rock-salt KCl (Fm-3m)
functional: HSE06@PBE
computed smallest direct gap: 6.331 eV
experimental value: band gap 8.5 eV (NaCl structure, approximate value)

β-germanium nitride, (0001)-plane biaxial strain: +1.5%, cell clamped out of plane
functional: PBEsol
computed smallest direct gap: 1.707 eV

wurtzite silicon carbide, from an initial WZ structure
functional: PBE
computed smallest direct gap: 3.942 eV
experimental value: SiC (3C, F-43m): smallest direct gap 6.0 eV (298 K)

berlinite (aluminum phosphate) (#152), +3% uniaxial strain parallel to [11-20]
functional: PBE0@PBE
computed smallest direct gap: 8.403 eV

Al<sub>3</sub>P<sub>2</sub>As (#156), +1.5% uniaxial strain parallel to [0001]
functional: GW (G0W0 from PBE)
computed smallest direct gap: 3.130 eV

dibarium silicide (Ba<sub>2</sub>Si) (#225), ε<sub>biax</sub> = +0.75% in the (001) plane
functional: HSE06
computed smallest direct gap: 0.293 eV

CsCNS (Pnma)
functional: PBEsol
computed smallest direct gap: 4.178 eV

La2TiO5 (Pnma), -2% uniaxial strain along [100]
functional: MS2
computed smallest direct gap: 3.892 eV

monoclinic CdSO3 (P2_1/m)
functional: HSE06@PBE
computed smallest direct gap: 4.950 eV

CsPt<sub>2</sub>Te<sub>3</sub> (#166)
functional: PBEsol
computed smallest direct gap: 0.588 eV

BaSc<sub>2</sub>SnO<sub>6</sub> (#155), pressure: 8 GPa
functional: LDA
computed smallest direct gap: 1.296 eV

Cd<sub>4</sub>SiS<sub>6</sub> (#9), sheared by +3.6% between the [010] and [100] axes
functional: HSE06+D3(BJ)
computed smallest direct gap: 2.644 eV
experimental value: unstrained Cd4SiS6 (monoclinic, Cc): band gap 2.75 eV

hexagonal boron nitride
functional: HSE06@PBE
computed smallest direct gap: 4.817 eV
experimental value: BN (hexagonal layered, P63/mmc): smallest direct gap 6.36 eV (film, 300 K, photocurrent excitation spectroscopy)

K6NCl3 (Fm-3m)
functional: r2SCANh
computed smallest direct gap: 0.561 eV

MgHgZnS<sub>3</sub> (#156), ε<sub>biax</sub> = -1.6% in the (0001) plane
functional: PBE
computed smallest direct gap: 0.964 eV

cubic diamond (carbon)
functional: HSE06
computed smallest direct gap: 6.976 eV
experimental value: smallest direct gap 7.3 eV (ultraviolet reflectance with Kramers-Kronig analysis)

SrCaO<sub>2</sub> (#166)
functional: HSE06@PBE
computed smallest direct gap: 5.397 eV

KGaSnO<sub>4</sub> (#173)
functional: r²SCAN
computed smallest direct gap: 3.044 eV

rock-salt barium oxide (#225)
functional: HSE06@PBE
computed smallest direct gap: 3.513 eV
experimental value: smallest direct gap 3.98 eV (NaCl type, single crystal, 2 K, direct gap at X point)

molybdomenite (lead selenite), ε<sub>biax</sub> = +1.6% in the (001) plane
functional: LDA
computed smallest direct gap: 2.614 eV
experimental value: unstrained PbSeO3 (P21/m): band gap 3.17 eV

YSiGeNbO<sub>8</sub> (#119)
functional: HSE06
computed smallest direct gap: 4.877 eV

Ba2ZrSnO6 (P4/mmm)
functional: PBE
computed smallest direct gap: 2.645 eV
experimental value: BaZr0.5Sn0.5O3 (alloy, Pm-3m): band gap 4.2 eV (UV-vis diffuse reflectance at room temperature)

PbZrO3 (P4mm), +2.4% biaxial strain in the (100) plane
functional: PBEsol
computed smallest direct gap: 2.636 eV

Pb<sub>3</sub>HfTi<sub>2</sub>O<sub>9</sub> (#65)
functional: HSE06
computed smallest direct gap: 3.354 eV